First-principles data

[HSE] MgLa3O (space group Pm-3m): theoretical Eg = 0.00 eV
[WC] LiLa2RuO6 (space group C2/m), (001) in-plane biaxial strain of -3.6%: largest local magnetic moment (spin contribution) = 1.801 μ_B [experiment: unstrained LiLa2RuO6 (P21/c): ordered moment 2.2 μB (powder, for Ru, neutron diffraction)]
[DFT-LDA] CaCuAs (space group P-6m2): C13 = 28.76 GPa, C33 = 114.4 GPa, C44 = 34.94 GPa, polycrystalline Poisson's ratio ν (Hill average) = 0.251, longitudinal acoustic velocity (polycrystalline average) = 5.202 km/s, shear sound speed (polycrystalline) = 3.001 km/s
[rev-vdW-DF2] SbBiTe3 (space group C2/m): V/N = 33.9 Å³/atom
[HSE] Mg3Hg4Se7 (space group R3m), R3m ordered phase, 29% dissimilar pairs: V/N = 28.1 Å³/atom
[MACE-MPA-0 (machine-learned potential)] Na2CdGeSe3Te (space group Cm): bulk elastic modulus = 19 GPa
[HSE06+D3(BJ)] Ta2ReS4Se2 (space group P3m1): net magnetization = 0.26 Bohr magnetons per atom
[SOGGA11] Pd3Au2Sn3 (space group R-3m) (remark: doubtful): DOS within ~0.2 eV of EF = 0.454 states/eV per atom
[HSE] PbSiOSe2 (space group P212121): density = 5.367 g/cm³, nearest-neighbor distance averaged over all atoms = 2.171 angstrom, a = 4.827 angstrom, lattice parameter b = 8.417 angstrom, lattice parameter c = 12.46 angstrom, average distance from the Pb site to its first coordination shell = 3.091 angstrom
[r²SCAN] MgCdHg2Se4 (space group Pmm2): shear sound speed (polycrystalline) = 1.555 km/s, ΘD (elastic) = 170.6 K
[GGA-PBEsol] Hf2IrSi2 (space group C2/m): DOS within ~0.2 eV of EF = 0.473 states/eV per atom
[r²SCAN] SrTlO6Br (space group P312): VRH shear modulus G = 34.53 GPa, Hill Young's modulus EH = 91.33 GPa, C11 = 176.7 GPa, C12 = 107.9 GPa, C13 = 46.50 GPa, C33 = 92.40 GPa
[GGA-PBEsol] CaZnO2 (space group Pmmn), (001) in-plane biaxial strain of +2.4% (remark: doubtful): mh* (harmonic average over directions) = 0.846 m₀
[PET-OMAD-S (machine-learned potential)] magnesium metagermanate (space group Pbca) (remark: without LO-TO splitting): highest-frequency Γ mode without LO–TO splitting = 889 cm-1 [experiment: highest zone-centre phonon 903 cm⁻¹ (powder, micro-Raman spectroscopy)]
[HSE] Hf2Mn2N (space group Cmmm) (remark: doubtful): V/N = 16.0 Å³/atom
[PBEsol0] InGeTe3 (space group R-3), -4.5% biaxial strain in the (0001) plane: theoretical direct gap Eg,dir = 1.310 eV
[GGA-PBEsol] Ir3Co5 (space group Pmm2): a = 2.613 angstrom, lattice parameter b = 8.203 angstrom, lattice parameter c = 4.398 angstrom, density = 15.35 g/cm³, nearest-neighbor distance averaged over all atoms = 2.487 angstrom
[HSE] radium oxide (space group P63/mmc): V/N = 22.5 Å³/atom
[DFT-LDA] silver bismuth telluride (space group P4/mmm): V/N = 27.9 Å³/atom [experiment: AgBiTe2 (P-3m1): volume 29.89 Å³/atom (diffraction)]
[PET-OMat-S (machine-learned potential)] Fe3Pt12Al (space group P4/mmm) (remark: not the ground state): VRH shear modulus G = 76.72 GPa, Hill Young's modulus EH = 204.9 GPa, C11 = 277.6 GPa, C12 = 170.9 GPa, C13 = 172.3 GPa, C33 = 277.8 GPa
[GGA-PBEsol] MgAu2Ga (space group P63/mmc): V/N = 17.8 Å³/atom [experiment: volume 17.91 Å³/atom (297 K, diffraction)]
[PET-OMAD-S (machine-learned potential)] Ga2SbBi (space group P-4m2): C44 = 28.29 GPa, polycrystalline Poisson's ratio ν (Hill average) = 0.292, longitudinal acoustic velocity (polycrystalline average) = 3.297 km/s, shear sound speed (polycrystalline) = 1.787 km/s, ΘD (elastic) = 191.0 K
[DFT-LDA] ZrHg2Sb (space group I-4m2), (001) in-plane biaxial strain of -1.6%: V/N = 20.7 Å³/atom
[r²SCAN] Ti2RuNiAs2 (space group I-42d): theoretical direct gap Eg,dir = 0.713 eV
[DFT-LDA] ScZr3Co8 (space group R3m) (remark: doubtful: it includes the strain energy of another functional's geometry): E_f = -0.42 eV/atom
[MACE-MPA-0 (machine-learned potential)] NbCu3 (space group I4/mmm): bulk elastic modulus = 175 GPa
[r²SCAN] BaSr2FeO5 (space group Immm), collinear AFM, moments changing sign from one (001) plane to the next (remark: doubtful): net magnetization = 0.00 Bohr magnetons per atom
[r²SCAN] NiAs-type niobium monosulfide, uniaxial [1-100] strain of +3%, laterally clamped: nearest-neighbor distance averaged over all atoms = 2.544 angstrom, shortest S–neighbor distance in the first coordination shell = 2.544 angstrom, distance from S to its farthest first-shell neighbor = 2.551 angstrom
[PBEsol+DMFT] FeNi6Zn (space group P4/mmm): highest long-lived on-site d-electron moment in the paramagnetic (PM) phase = 2.395 μ_B, largest instantaneous d-shell magnetic moment = 2.670 μ_B
[GGA-PBEsol] Cu6CoNi (space group P-6m2): optical reflectance for 589 nm light = 66.33 %, RI at 589 nm = 2.153, absorption index k at 589 nm = 3.955, RI at 193 nm = 1.061, absorption index k at 193 nm = 1.774
[Stillinger-Weber (force field)] silicon (space group C2/m), (010) in-plane biaxial strain of +1.2%: lowest ω_opt(Γ) (< 0 if imaginary) = 117.9 cm-1
[HSE] Y3Ru2Zn4 (space group C2/m): V/N = 19.6 Å³/atom